Calculated properties

Task: estimate the MACE-MPA-0 (machine-learned potential) result for PdZn5 (Amm2) (remark: without LO-TO splitting).
Answer: highest zone-center phonon 178 cm-1

Q: What does HSE06 give for the Co3Ta(0001) surface (P6_3/mmc, #194) (film thickness 4.1 Å)?
A: The magnetic moment is 0.71 μB/atom.

Q: What does PBEsol give for a Bi_Cu center in H2CuSe2O6 (P2_1/c, #14) (1 in every 4 substituted) (remark: not the ground state)?
A: The net spin moment of the cell is 2 μB and the largest spin moment on one atom is 0.480 μB.

Q: What does r2SCAN give for a (10-10)-oriented slab of In2Rh (t ≈ 13 Å, outermost In atoms replaced with Mg)?
A: The work function is 3.70 eV.

Task: estimate the TASK result for a sheet of BiSeI (P21/m) (2 layers).
Answer: electron affinity 3.96 eV
As measured, BiSeI (Pnma) has an electron affinity of 4.1 eV (film, UPS ionisation energy minus the measured optical gap).

Q: What does BEEF-vdW give for Ga2SiS (I-42d, #122)?
A: The calculated smallest direct gap is 1.346 eV.

Task: estimate the r2SCAN result for CaAg2IrF8 (P2/m).
Answer: lattice constant a 4.177 Å, lattice constant b 7.187 Å and lattice constant c 5.613 Å

Q: What does r2SCAN give for SnGa2ZnSr (Imm2, #44)?
A: The density of states within about 0.2 eV of the Fermi level is 0.187 states/eV per atom.

Q: What does mTASK give for a Vac_Au^{0} center in Cu5Au (Cmmm, #65) (periodic cell with 36 atoms)?
A: The density of states within about 0.4 eV of the Fermi level is 0.274 states/eV per atom.

Task: estimate the r2SCAN+rVV10 result for the Mn2TiO6(10-10) surface (P-31m, #162) (film thickness 16.5 Å) (remark: not the ground state).
Answer: largest spin moment on one atom 2.574 μB

Task: estimate the PET-OMat-S (machine-learned potential) result for a Vac_Ge^{0} center in Al4RhMg2Ge2 (C2/m, #12) (36-atom supercell, referenced to the pure elements).
Answer: formation energy 1.53 eV

Task: estimate the HSE06 result for a (100) film of LaAu2ZnAl (about 8 Å thick, with Ge for the outermost Al).
Answer: work function 3.65 eV